Calculated properties

At the r²SCAN level, Mg$_{3}$SnO$_{4}$ (R$\bar{3}$m) shows a calculated band gap of 0.53 eV.
According to GGA-PBEsol, Hf2Ni3Cu3 (R32) has a formation energy of -0.35 eV/atom.
According to EAM (force field), Al$_{2}$Co$_{8}$TiW (P3m1) has a bulk modulus of 153 GPa.
At the r²SCAN level, MgLuCu2 (Fm-3m) shows a bulk modulus of 81 GPa.
At the MACE-MPA-0 (machine-learned potential) level, RhNb$_{8}$ (Fmmm) shows a bulk modulus of 198 GPa.
According to r²SCAN, Ag$_{7}$Ni$_{3}$ (C2/m) has a formation energy of 0.24 eV/atom.
According to r²SCAN, V$_{3}$GeN$_{2}$ (P6$_{3}$/mmc) (in the Ti$_{3}$GeN$_{2}$ lattice) (remark: doubtful) has a mean distance to the nearest neighbour of 2.175 Å and a mean distance from the V site to its first shell of neighbours of 2.088 Å.
At the HSE level, Sn$_{4}$VS$_{4}$Se$_{6}$ (P3m1) shows a magnetic moment of 0.07 μB/atom.
At the GGA-PBEsol level, MgGeZn2O4 (I-42m) shows a formation energy of -1.55 eV/atom.
According to G0W0+BSE, YHBrI (P-3m1) has a refractive index at 589 nm with excitons of 2.297.
At the GGA-PBEsol level, CrZn3 (I4/mmm) (spins alternating (001) planes) shows a density of states within about 0.4 eV of the Fermi level of 0.739 states/eV per atom, a largest spin moment on one atom of 2.722 μB and an energy relative to the ferromagnetic start of 139.5 meV per Cr atom.
At the r²SCAN level, MoCrSb4 (Cm) (+2.4% biaxial strain in the (001) plane) shows a density of states within about 0.4 eV of the Fermi level of 0.432 states/eV per atom, a largest spin moment on one atom of 3.238 μB, an energy relative to the unstrained cell of 11.99 meV/atom and a mean in-plane stress, positive in tension of 3.450 GPa.
According to r²SCAN+rVV10, C$_{34}$H$_{20}$F$_{4}$O$_{2}$ (P$\bar{1}$) (6 GPa) (remark: doubtful) has an electron effective mass of 1.95 m_e.
At the r²SCAN level, Yb3Ag2HgGe3 (Imm2) shows a density of 10.08 g/cm³, a mean distance to the nearest neighbour of 2.809 Å, a lattice constant a of 8.531 Å, a lattice constant b of 12.46 Å and a lattice constant c of 7.146 Å.
According to PET-OMat-S (machine-learned potential), TlWF$_{6}$ (R$\bar{3}$) has an elastic constant C11 of 0.71 GPa, an elastic constant C12 of 0.69 GPa, an elastic constant C13 of 0.85 GPa, an elastic constant C33 of 3.99 GPa and an elastic constant C44 of -3.18 GPa.
At the HSE level, SnGeSeTe (R3m) (ε_[0001] = +3%, uniaxial) shows a calculated smallest direct gap of 0.634 eV.
At the PET-OMAD-S+D3(BJ) (machine-learned potential) level, Al$_{3}$GaIn$_{3}$P$_{7}$ (R3m) shows a formation energy of -0.31 eV/atom.
At the r²SCAN+D3(BJ) level, MoP (P$\bar{6}$m2) (+1% biaxial strain parallel to (11$\bar{2}$0)) shows a volume of 14.4 Å³/atom. Experimentally, unstrained MoP (P-6m2) has a volume of 14.35 Å³/atom (diffraction).
According to GGA-PBEsol, Cu3Au-type Mn$_{3}$Ge (-0.8% biaxial strain parallel to (111)) has a magnetic moment of 1.24 μB/atom. Experimentally, unstrained Mn3Ge (D0_22, I4/mmm) has a saturation moment per atom of 0.23 μB (298 K, composition Mn3.4Ge).
According to PET-OMat-S (machine-learned potential), Ni9ZnSn2 (P4/mmm) has a formation energy of -0.15 eV/atom.
At the vdW-DF-cx level, Au$_{2}$Pd$_{9}$Mn (P4/mmm) shows a magnetic moment of 0.43 μB/atom.
At the r²SCAN+D4 level, C16H4Br4N4 (P-1) (remark: doubtful) shows a hole mass (harmonic mean over directions) of 1.032 m_e.
At the r²SCAN level, ordered ScTe$_{0.5}$S$_{0.5}$ (R3m) (-1% biaxial strain parallel to (10$\bar{1}$0)) shows a strain normal to the (10-10) plane of 0.722 %.
According to r²SCAN+D3(BJ), C$_{6}$H$_{6}$In$_{2}$Br$_{2}$Se$_{4}$ (P$\bar{1}$) (1 GPa) has an electron effective mass of 0.74 m_e.
According to mBEEF, SnHg$_{3}$Se$_{2}$Te$_{2}$ (P4/mmm) (in the Pb$_{3}$SnSe$_{2}$Te$_{2}$ lattice) has a density of states within about 0.2 eV of the Fermi level of 0.491 states/eV per atom.
At the r²SCAN+D3(BJ)+SOC level, VTiZr$_{2}$S$_{8}$ (P$\bar{3}$m1) (4 GPa) shows a magnetic moment of 0.09 μB/atom.
At the PET-MAD-S 1.6 (machine-learned potential) level, GaCd$_{2}$CuTe$_{4}$ (I$\bar{4}$2m) shows a formation energy of -0.45 eV/atom.
At the GGA-PBEsol level, SnSe (I4/m) (1 GPa) shows a volume of 30.1 Å³/atom. Measurements on SnSe (Fm-3m) at ambient pressure find a volume of 27.27 Å³/atom (diffraction).
According to HSE, Bi$_{2}$Ge$_{3}$O$_{9}$ (P6$_{3}$/m) (+1.5% equibiaxial strain in (0001), other strain components zero) has a calculated band gap of 4.55 eV.
At the LDA (VWN) level, AlGaCo (P4$_{2}$/mmc) (uniaxially strained by +3% along [001], zero transverse strain) shows a calculated band gap of 0.00 eV.
According to GGA-PBEsol, hcp Cu has a lowest optical phonon at the zone centre (negative if imaginary) of 112.6 cm⁻¹.
At the HSE level, Bi$_{3}$Cd$_{4}$Na (P4/mmm) shows a calculated band gap of 0.00 eV.